Computed values

Task: estimate the PET-OMat-S+D3(BJ) (machine-learned potential) result for In2GaAs3 in I-4m2, no. 119.
Answer: ΔHf -0.2 eV/atom

Task: estimate the PBE result for Fe4Ni in C2/m.
Answer: net magnetization 2.1 μB per atom
Experimentally, Fe0.8Ni0.2 (alloy) has a saturation moment per atom of 2.22 μB.

Task: estimate the PBE+D3(BJ) result for demicheleite-(Br) (BiSBr) in Pnma (remark: doubtful).
Answer: hole effective mass (harmonic mean over directions) 0.732 m₀

Q: What does PBEsol give for Ta4Ru2C3N3 in P-62m, no. 189 (biaxial ε∥ = +1.5%, (10-10) plane)?
A: The elastic strain energy is 10.10 meV per atom and the average in-plane stress (tensile positive) is 9.900 GPa.

Task: estimate the MACE-MPA-0 (machine-learned potential) result for LiGaO2 in Pna21.
Answer: atomic volume 11 A^3/atom
In the lab, it shows a volume of 10.75 Å³/atom (diffraction).

Task: estimate the PET-OMAD-S (machine-learned potential) result for KLaTi2O6 in Pmm2, no. 25 (-2.4% strain applied along the [001] axis).
Answer: atomic volume 12 A^3/atom

Task: estimate the PBE result for YScTa2O8 in P2 (-1.6% uniaxial strain along [010]) (remark: doubtful).
Answer: effective mass of electrons 3.05 m₀

Task: estimate the PBE+D3(BJ) result for NbPtSe4 in C2/m, no. 12.
Answer: average of the 3 shortest interatomic distances from the Se site 2.574 angstrom

Task: estimate the GW (G0W0@PBE) result for MgCdHgSe3 in P3m1, no. 156.
Answer: theoretical Eg 0.8 eV

Task: estimate the vdW-DF-cx result for Ag2TlSe2 in I4/mmm, no. 139.
Answer: ΔHf -0.1 eV/atom

Task: estimate the r²SCAN result for Si2CGe in P-4m2, no. 115 (biaxial ε∥ = -2%, (001) plane).
Answer: theoretical Eg 0.0 eV

Task: estimate the PBEsol result for Cd3MgZn2O6 in P31m, no. 157 (+0.5% strain applied along the [11-20] axis).
Answer: lowest optical-branch frequency at the BZ center (negative for an imaginary mode) 68.95 cm-1